First-principles data

| Formula | Space group | Case | Method | Calculated direct gap Eg^dir [eV] | experiment |
|---|---|---|---|---|---|
| MoI2 | Cmce | - | vdW-DF3-opt2 | 1.62 | - |
| gamma-CuI | F4̄3m | using the r2SCAN-rVV10 relaxed structure | HISS | 3.23 | band gap = 2.95 eV |
| melilite-type MgSr₂Si₂O₇ | - | based on the r2SCAN crystal structure | evGW0 | 8.41 | - |
| monoclinic CuBaB₂O₅ | C2 | - | B3LYP | 4.12 | - |
| monoclinic In₂Na₂SiS₆ | Cc | based on the r2SCAN crystal structure | HISS | 3.99 | band gap = 3.27 eV (monoclinic) |
| NaOsO3 | Pnma | - | r2SCAN0 | 2.96 | band gap = 0.1 eV (extrapolated to 0 K, by optical conductivity) |
| tetragonal AuCsCl₃ perovskite | - | - | r2SCAN+D3 | 0.68 | - |
| monoclinic AuRbCl₄ | C2/c | using the r2SCAN-rVV10 relaxed structure | r2SCANh | 2.92 | - |